First-principles data

We ran r²SCAN on rhombohedral BiInNaCs in R3m, rhombohedral and found that its electron effective mass is 0.35 electron masses.

When monoclinic WRh2MnO8 in P2/m, monoclinic is calculated with MACE-MPA-0 (machine-learned potential), the shear modulus (Hill average) is 56.68 GPa, the Young's modulus (Hill average) is 153.1 GPa, the Poisson's ratio (Hill average) is 0.350, the longitudinal speed of sound in a polycrystal is 5.933 km/s, the transverse speed of sound in a polycrystal is 2.848 km/s and the elastic Debye temperature is 424.4 K.

When tetragonal In5Pd in P4/mmm, tetragonal (+1.5% [110] uniaxial strain) is calculated with HSE06, the volume is 25.3 Å³ per atom.

We ran r²SCAN on triclinic Ag4SiGeS6 in P1, triclinic (-1% [100] uniaxial strain) and found that its energy relative to the unstrained cell is 0.356 meV/atom and its uniaxial stress, positive in tension is -0.486 GPa.

We ran PBEsol on MoRu4Cu in I422 and found that its formation energy is 0.45 eV per atom.

When tetragonal Ti2ZrPb3O9 in P4/mmm, tetragonal (external pressure of 1.5 GPa) is calculated with PBEsol, the electron effective mass is 0.71 electron masses.

We ran r²SCAN on orthorhombic Al4ScY in Pmma, orthorhombic and found that its density is 3.505 g/cm³, its mean distance to the nearest neighbour is 2.852 Å, its lattice constant a is 5.454 Å, its lattice constant b is 5.448 Å, its lattice constant c is 7.710 Å and its mean distance from the Y site to its 16 nearest neighbours is 3.246 Å.

We ran PBEsol on rhombohedral Zr2ScLiO6 in R3, rhombohedral and found that its formation energy is -3.32 eV per atom.

When monoclinic Zr6CN4O in C2, monoclinic (biaxial ε∥ = +3%, (001) plane) is calculated with PET-OMat-S (machine-learned potential), the energy relative to the unstrained cell is 24.99 meV/atom and the mean in-plane stress, positive in tension is 10.71 GPa.

We ran SevenNet-0 (machine-learned potential) on rhombohedral Mo8TaZr3 in R3m, rhombohedral and found that its lowest optical phonon at the zone centre (negative if imaginary) is 65.71 cm⁻¹.

We ran HSE06 on orthorhombic UBC in Cmcm, orthorhombic and found that its density of states within about 0.2 eV of the Fermi level is 0.578 states/eV per atom.

We ran AM05 on orthorhombic CoPt2W in Cmcm, orthorhombic and found that its density of states within about 0.2 eV of the Fermi level is 0.913 states/eV per atom, its spin polarisation near the Fermi level is -33.67 % and its largest spin moment on one atom is 0.419 μB.

When C18H10Cl2 in P-1 (at 6 GPa) is calculated with r²SCAN+D3(BJ) (remark: doubtful: two programs disagree under rVV10), the hole mass (harmonic mean over directions) is 1.762 m_e.

When triclinic TlHg2LiTe4 in P1, triclinic is calculated with PET-OMAD-S (machine-learned potential), the formation energy is -0.27 eV per atom.

We ran r²SCAN on K2Li2SrP2 in R-3m and found that its volume is 29.5 Å³ per atom.

When MgV2O6 in P-31m is calculated with HSE12, the computed smallest direct gap is 3.498 eV.

We ran r²SCAN on Hf2ZrTiO8 in C2/m (+1.5% biaxial strain in the (001) plane) and found that its computed band gap is 2.88 eV.

In the lab, MoSe2 (1H monolayer, P63/mmc) shows an electron mass of 0.8 m_e (monolayer, temperature dependence of Shubnikov-de Haas oscillation amplitude). When hexagonal MoSe2 in P-6m2, hexagonal is calculated with r²SCAN+rVV10, the electron effective mass is 0.62 electron masses.

We ran WC on Hf4NbN4 in I4/m and found that its density of states within about 0.2 eV of the Fermi level is 0.334 states/eV per atom.

When triclinic AlGaSTeSe in P1, triclinic (biaxial ε∥ = -1%, (100) plane) is calculated with rSCAN, the electron effective mass is 0.32 electron masses.

When trigonal PtHfS3Te in P3m1, trigonal is calculated with HSE06, the computed band gap is 0.86 eV.

When monoclinic AlInTe2 in Cm, monoclinic is calculated with M08-HX, the computed band gap is 3.21 eV.

When orthorhombic CaZrO3 in Pnma (+2.4% biaxial strain in the (010) plane) is calculated with SevenNet-l3i5+D3(BJ) (machine-learned potential), the energy relative to the unstrained cell is 15.23 meV/atom and the mean in-plane stress, positive in tension is 7.596 GPa.

When triclinic PbSn3Au2Sr3 in P-1, triclinic (P1 configuration, 0% heteroatomic pairs) is calculated with PBEsol, the volume is 28.3 Å³ per atom.

We ran HISS on TiIrGe in P-6m2 and found that its volume is 14.6 Å³ per atom.

When rhombohedral Ag6AsPS6 in R3, rhombohedral (external pressure of 1.5 GPa) is calculated with r²SCAN, the volume is 20.5 Å³ per atom.

We ran PBEsol on tetragonal Bi2HoO4I in P4/mmm, tetragonal and found that its formation energy is -2.01 eV per atom.

When NaCaTlSn in F-43m is calculated with PET-OMat-S (machine-learned potential), the lowest optical phonon at the zone centre (negative if imaginary) is 41.34 cm⁻¹.

When monoclinic Ni6TeSe7 in Cm, monoclinic (in the Pd6TeSe7 lattice) is calculated with r²SCAN+rVV10, the density of states within about 0.4 eV of the Fermi level is 0.571 states/eV per atom.

We ran MACE-MPA-0 (machine-learned potential) on TiGe2O6 in P-31m and found that its shear modulus (Hill average) is 120.8 GPa, its Young's modulus (Hill average) is 303.3 GPa, its elastic constant C11 is 386.4 GPa, its elastic constant C12 is 157.1 GPa, its elastic constant C13 is 128.5 GPa and its elastic constant C33 is 286.6 GPa.

We ran r²SCANh on tetragonal ZrCaN2 in I-42d, tetragonal and found that its computed smallest direct gap is 3.692 eV.

When orthorhombic MoB is calculated with MVS (remark: doubtful: the k-mesh, or the interpolation on it, may be too coarse), the density of states within about 0.2 eV of the Fermi level is 0.447 states/eV per atom and the mean Fermi velocity is 5.822 10⁵ m/s.